{"formula": "chromium thiophosphate", "sg": "#12", "case": "2D form, thickness 1 layer", "xc": "DFT-LDA", "remark": "doubtful: it includes the strain energy of another functional's geometry", "E_f [eV atom⁻¹]": -0.48}
{"formula": "CaAlSi", "case": "(11-20)-oriented film, thickness: approx. 10 Å, indexing: ordered cell", "xc": "GGA-PBEsol", "unit cell dimension a [Å]": 4.293, "b-axis length [Å]": 7.257, "mean nearest-neighbour (NN) spacing [Å]": 2.678, "thickness d from the bottommost to the topmost atom [Å]": 8.778}
{"formula": "GeC3O8", "sg": "#5", "case": "N-on-O substitution (site 4 of 4), N doping level: 6.25%", "xc": "mBJ", "net μ_spin per cell [μB]": 1, "maximum spin magnetic moment on a single atom [μB]": 0.671}
{"formula": "magnesium germanium nitride", "sg": "#156", "case": "(11-20) facet, film 4.8 angstroms in thickness", "xc": "PET-MAD-S 1.6 (machine-learned potential)", "specific surface energy [J m⁻²]": 1.45}
{"formula": "VCrPt4", "sg": "#12", "case": "(100) facet, film 16.8 angstroms in thickness", "xc": "GGA-PBE", "remark": "not the ground state", "work function [eV]": 5.01}
{"formula": "scheelite-type lead molybdate", "case": "(001) facet, film 6.2 angstroms in thickness", "xc": "r2SCAN+rVV10", "conduction band minimum below the vacuum level [eV]": 3.94}
{"formula": "KY2AgO4", "sg": "#12", "case": "(010) facet, film 8.6 angstroms in thickness", "xc": "GGA-PBEsol", "ionization potential (IP) [eV]": 4.32}
{"formula": "rutile GeO2", "sg": "P42/mnm", "case": "(100) surface, 13.3 Å film", "xc": "PBE+D3(BJ)", "conduction band minimum below the vacuum level [eV]": 6.27}
{"formula": "GaAlNP", "sg": "P3m1", "case": "(11-20) surface, 6.9 Å film", "xc": "MS2", "ionization potential (IP) [eV]": 5.42}
{"formula": "TiSe2O6", "sg": "#14", "case": "Sb-on-Ti substitution, site fraction 1/4", "xc": "GGA-PBEsol", "remark": "doubtful: it includes the strain energy of another functional's geometry", "substitution energy E_sub [eV]": 6.84}
{"formula": "manganese phosphorus triselenide", "sg": "#12", "case": "2D form, thickness 1 layer", "xc": "DFT-LDA", "remark": "doubtful: it includes the strain energy of another functional's geometry", "E_f [eV atom⁻¹]": -0.15}
{"formula": "ordered WGe0.75Si1.25", "sg": "#38", "xc": "GGA-PBE", "density of electronic states g(E) within roughly 0.4 eV on either side of the Fermi level [states/eV per atom]": 0.172}
{"formula": "TiSnSSe3", "sg": "#6", "case": "2D form, 2-layer-thick film", "xc": "DFT-LDA", "work function [eV]": 5.91}
{"formula": "Y2Sc2InN5", "sg": "C2/m", "case": "(100) surface, 18.8 Å film", "xc": "DFT-LDA", "work function [eV]": 3.36}
{"formula": "ordered Rb0.5Na0.5F", "sg": "#123", "xc": "GGA-PBEsol", "ω_max(Γ) of the simulation cell [cm-1]": 276.4}
{"formula": "HfTe3", "sg": "P21/m", "case": "sheet, 2 layers", "xc": "PBE+D3(BJ)", "remark": "doubtful", "energy of cleavage [J m⁻²]": 0.72}
{"formula": "beta-magnesium chloride", "case": "2D form, 4-layer-thick film", "xc": "PBE+D3(BJ)", "ionization potential (IP) [eV]": 8.04}
{"formula": "Pt5NiGe3Si", "sg": "#38", "case": "(010) facet, film 5.2 angstroms in thickness", "xc": "GGA-PBEsol", "work function [eV]": 5.11}
{"formula": "BiSbI6", "sg": "#149", "case": "2D form, thickness 1 layer", "xc": "PET-MAD-S 1.6+D3(BJ) (machine-learned potential)", "E_f [eV atom⁻¹]": -0.65}
{"formula": "W3MoGeSi7", "sg": "#25", "case": "neutral Ge-on-Si antisite defect (site 1 of 5), 24-atom supercell, elemental reference states", "xc": "GGA-PBEsol", "defect formation energy [eV]": 0.68}
{"formula": "cerium monosulfide", "case": "(110)-oriented film, around 10 angstroms thick, outermost cerium swapped out for manganese", "xc": "GGA-PBE", "remark": "doubtful", "magnetic moment [μB/atom]": 0.48}
{"formula": "sodium niobate", "sg": "#161", "expt.": "volume = 11.93 Å³/atom (84 K, diffraction)", "xc": "SevenNet-0 (machine-learned potential)", "cell volume per atom [A^3/atom]": 12.6}
{"formula": "Fe5Rh4Co", "sg": "#83", "xc": "PW91", "remark": "doubtful: the average over energy may be far from the value at the Fermi level itself, and can even change the other way", "density of electronic states g(E) within roughly 0.4 eV on either side of the Fermi level [states/eV per atom]": 0.983, "spin polarisation near the Fermi level [%]": -58.52}
{"formula": "YScAl4N6", "sg": "#6", "xc": "r2SCAN meta-GGA", "avg. distance from Sc to its 6 NNs [Å]": 2.273, "avg. distance from Al to its 6 NNs [Å]": 2.149}
{"formula": "marcasite-type iron diselenide", "xc": "SCAN", "computed smallest valence-to-conduction band gap at the same k-point [eV]": 1.472}
{"formula": "ordered Zn0.75Cd0.25O", "sg": "#215", "expt.": "Zn0.75Cd0.25O (alloy, P63mc): band gap = 2.46 eV (film, near-band-edge luminescence)", "xc": "HSE06 hybrid DFT", "computed band-gap energy [eV]": 1.83}
{"formula": "Ti3Pb", "sg": "#194", "case": "(0001) facet, film 7.1 angstroms in thickness", "xc": "GGA-PBEsol", "specific surface energy [J m⁻²]": 1.67}
{"formula": "L12 HfRh3", "case": "(111) facet, film 6.8 angstroms in thickness", "xc": "GGA-PBE", "density of electronic states g(E) within roughly 0.2 eV on either side of the Fermi level [states/eV per atom]": 1.165}
{"formula": "Ni2Si", "sg": "Pnma", "case": "neutral Ni vacancy (site 1 of 2), 24-atom cell", "xc": "GGA-PBEsol", "avg. 1NN radial relaxation around the defect (+ outward, − inward) [Å]": -0.023, "largest displacement of a host atom [Å]": 0.073}
{"formula": "titanium dioxide-B", "expt.": "TiO2 (P42/mnm): volume = 10.38 Å³/atom (diffraction)", "xc": "PET-OMat-S (machine-learned potential)", "cell volume per atom [A^3/atom]": 12.2}
{"formula": "beta-silver telluride", "case": "neutral Cu interstitial defect, in the tellurium-rich limit, using a cell of 24 atoms", "xc": "SevenNet-0 (machine-learned potential)", "defect formation energy [eV]": 0.41}
{"formula": "GaPSe4", "sg": "#82", "case": "(100) facet, film 9.0 angstroms in thickness", "xc": "revPBE", "conduction band minimum below the vacuum level [eV]": 4.15}